First-principles data

According to PBEsol, L10 NiPd has a magnetic moment of 0.54 μB/atom.

According to PBEsol, Ba₂NiGe₂O₇ (P4̄2₁m, #113) has a magnetic moment of 0.17 μB/atom.

According to PBEsol, Sc₂MnTeO₈ (Cmmm, #65) (spins ferromagnetic) has a magnetic moment of 0.25 μB/atom.

According to LDA, Fe (Fm3̄m, #225) (+1.5% uniaxial strain along [111]) (remark: doubtful) has a magnetic moment of 0.00 μB/atom. Experimentally, unstrained Fe (Im-3m) has a saturation moment per atom of 2.221 μB (extrapolated to 0 K).

According to BEEF-vdW, Fe2Ni9Si (P4/mmm) has a magnetic moment of 0.85 μB/atom.

According to AM05+SOC, Pd9Ni2Au (P4/mmm) (at 12 GPa) has a magnetic moment of 0.26 μB/atom.

According to PBEsol+SOC, KRbU₂O₆ (Fm3̄m, #225) has a magnetic moment of 0.15 μB/atom.

According to rev-vdW-DF2+U, Cs₂CrClBr₅ (I4mm, #107) (+1.2% biaxial strain in the (001) plane) has a magnetic moment of 0.30 μB/atom.

At the sX-LDA level, Fe₂Mg₂OTe₃ (P4̄m2, #115) (spins up-up-down-down) shows a magnetic moment of 0.00 μB/atom.

According to PBE+U, Gd₂OS₂ (P2₁/c, #14) has a magnetic moment of 0.00 μB/atom.

At the MS1 level, Fe3N (P6322) shows a magnetic moment of 1.65 μB/atom. In the lab, it shows a saturation moment per atom of 1.5 μB (spontaneous magnetisation).

At the optB88-vdW level, ScCr₂Ge₂ (I4/mmm, #139) shows a magnetic moment of 0.00 μB/atom.

According to LDA, Cr₂TiNbN₄ (P2/m, #10) (spins 120° spiral) has a magnetic moment of 0.00 μB/atom.

According to r2SCAN, VMnCoPd (Pmmm, #47) (on the lattice of VMnCoNi) (remark: doubtful: it relaxed to a cell whose proportions differ from the given one's by over 8%) has a magnetic moment of 0.69 μB/atom.

According to r2SCAN, H₄MnO₂Cl₂ (C2/m, #12) (+3% uniaxial strain along [001], other dimensions held) (remark: not the ground state) has a magnetic moment of 0.56 μB/atom.

At the r2SCAN level, LiY₂RuO₆ (C2/m, #12) (at 20 GPa) shows a magnetic moment of 0.30 μB/atom.